Calculated properties

When ScLuF6 in Fm-3m, No. 225 is calculated with HSE06, the theoretical band gap is 9.43 eV. We ran r2SCAN on Mg3PrTe4 in P3m1, No. 156 (remark: 4f moments left out) and found that its magnetization M is 0.00 μB/atom. We ran r2SCAN on Zn3Fe in Pm-3m, No. 221 and found that its maximum on-site magnetic moment is 2.55 Bohr magnetons, its magnetization is 0.50 T, its abs((N_↑ − N_↓)/(N_↑ + N_↓)) at EF is 26 % and its energy of the lowest non-ferromagnetic order relative to the ferromagnetic state is 39.1 meV per magnetic atom. When PbSiF6 in R-3m, No. 166 is calculated with r2SCAN, the theoretical lowest direct bandgap is 6.95 eV. We ran PBEsol on Nb2Co8Ni13B6 in Fm-3m and found that its heat of formation is -0.35 eV/atom. We ran r2SCAN+rVV10 on Ag2K3Te6 in I4/mmm, No. 139 and found that its volume is 32.4 Å3/atom. We ran HSE06 on Ag3K3As2 in R-3m, No. 166 and found that its theoretical band gap is 1.64 eV. We ran PBE on CaTa2B6 in P6/mmm and found that its rigidity modulus is 191.5 GPa and its Young's modulus of elasticity is 444 GPa. When CsYCoO4 in R-3 is calculated with r2SCAN+U, the volume is 19.8 Å3/atom. When ordered In0.5Ga0.5S in Pmn2_1, No. 31 is calculated with r2SCAN, the heat of formation is -0.69 eV/atom. We ran r2SCAN+rVV10 on Cs8Co2S5Cl3 in Cm (remark: the magnetic order is undecided) and found that its maximum on-site magnetic moment is 2.28 Bohr magnetons, its magnetization is 0.00 T and its energy of the lowest non-ferromagnetic order relative to the ferromagnetic state is -97 meV per magnetic atom. We ran r2SCAN+rVV10 on zinc-blende MnTe and found that its magnetization M is 0.00 μB/atom. When Mo2W2N3 in R3m, No. 160 is calculated with PBEsol, from the elastic constants, the vL (polycrystal) is 6.93 km/s, the polycrystalline shear wave velocity vs is 3.85 km/s and the ΘD (elastic) is 577 K. We ran r2SCAN0 on TlB2F7 in C2, No. 5 and found that its theoretical band gap is 8.57 eV. We ran r2SCAN on chalcopyrite GaAgTe2 and found that its volume is 30.7 Å3/atom. Experimentally, GaAgTe2 (I-42d) has a volume of 29.51 Å³/atom (diffraction). When PaBO4 in I4_1/a, No. 88 is calculated with r2SCAN+rVV10, the volume is 9.9 Å3/atom. We ran r2SCAN on YGa2 in P6/mmm and found that its magnetization M is 0.00 μB/atom. When Ti4Li3O9 in Amm2, No. 38 is calculated with r2SCAN, the magnetization M is 0.00 μB/atom. We ran r2SCAN on Co4Fe2SiAs in P4/mmm, No. 123 and found that its magnetization M is 1.60 μB/atom. We ran HSE06 on HfY2CaO6 in R3, No. 146 and found that its theoretical band gap is 6.40 eV. We ran HSE06 on Rb2KBiF6 in Fm-3m and found that its theoretical band gap is 6.13 eV. When Y2RhSi2 in C2/m is calculated with r2SCAN, the theoretical band gap is 0.00 eV. When RuPdKF7 in C2/c, No. 15 is calculated with r2SCAN, the magnetization M is 0.00 μB/atom. When Bi2PdCs2 in Cmcm, No. 63 is calculated with r2SCAN, the theoretical band gap is 0.82 eV.